Computed values

BaAg2SiS4 (I-42m) by HSE -> computed energy gap 2.01 eV; vs experiment: band gap = 2.32 eV (powder, diffuse reflectance)
1T-HfTe2 (P-3m1) by r2SCAN+D4 -> computed energy gap 0.00 eV
VI2 (Pnma) by r²SCAN -> computed energy gap 1.68 eV
Li3Y2AsP2 (R-3m) by HSE -> computed energy gap 0.20 eV
AlPO4 (I-4) by DD-r2SCANH -> computed energy gap 10.90 eV; vs experiment: AlPO4 (phase not stated): optical gap = 8.1 eV
ordered Sb2Se1.5S1.5 (Pmc21) by r2SCAN+D4 -> computed energy gap 1.19 eV; vs experiment: Sb2Se1.5S1.5 (alloy, Pnma): band gap = 1.33 eV (nanostructure, optical absorption)
LaCl3 (Pnma) by HSE -> computed energy gap 5.55 eV; vs experiment: LaCl3 (P63/m): optical gap = 6.53 eV (10 K, luminescence excitation spectrum)
V4Si2O11 (P-1) by r2SCAN+U -> computed energy gap 0.94 eV